Calculated properties

Within r²SCAN, RbSmGaH7 (space group P2/c) (remark: 4f moments left out) is found to have a magnetic moment per atom of 0.00 μ_B/atom.
magnesium vanadium molybdenum nitride (MgVMo3N6) (space group P-31m) was studied in r²SCAN, where its E_form equals -0.85 eV/atom.
SiP2O7 (space group C2/c) was studied in r²SCAN, where its density equals 3.45 g/cc, its energy relative to competing phases equals 37 meV atom⁻¹ and its cohesive energy Ec equals 5.60 eV/atom. Measurements on SiP2O7 (AIII, monoclinic, P21/c) find a density of 3.046 g/cm³ (single crystal, X-ray density, X-ray diffraction).
KCuO2 (space group Fd-3m) was studied in r2SCAN+U, where its cell volume per atom equals 12.0 Å^3/atom. When KCuO2 (Cmcm) is measured, the volume is 17.33 Å³/atom (diffraction).
Within r2SCAN+rVV10, barium copper sulfide (BaCu2S2) (space group P-3m1) is found to have an E_form of -1.05 eV/atom.
Sr3ZnPb2Sn (space group Imm2) was studied in r²SCAN, where its −ΔE_rxn for N2 uptake equals 0.83 eV per molecule and its first-step N2 uptake by mass equals 2.2 %.
Within r²SCAN, a (11-21) slab of Ta-Ir-Cu compound Ta9Ir2Cu (space group P-3c1) is found to have a surface energy σ of 2.93 J m-2.
Sr3AlWN5 (space group Cmcm) was studied in r²SCAN, where its cell volume per atom equals 18.7 Å^3/atom.
Within r2SCAN+U, iron oxide (Fe3O4) (space group Cmcm) is found to have a maximum on-site magnetic moment of 3.89 Bohr magnetons, a μ_0M_s of 0.00 T and an energy change from FM to the most stable non-FM ordering of -106 meV per magnetic atom. As measured, Fe3O4 (Fd-3m) has an ordered moment of 3.7 μB (powder, for Fe, 298 K, B (octahedral) site, room temperature uncertain). As measured, Fe3O4 (spinel, Fd-3m) has a saturation magnetisation of 0.6 T (293 K).
Within r2SCAN+rVV10, RhCoSbAs3 (space group P2_1/c) (no spin) is found to have a calculated band-gap energy of 0.15 eV.
barium strontium technetium oxide (BaSr2Tc2O7) (space group I4/mmm) was studied in HSE06, where its maximum on-site magnetic moment equals 1.61 Bohr magnetons and its μ_0M_s equals 0.00 T.
rubidium protactinium hafnium telluride (Rb2PaHfTe6) (space group Fm-3m) was studied in r2SCAN+rVV10, where its cell volume per atom equals 38.1 Å^3/atom.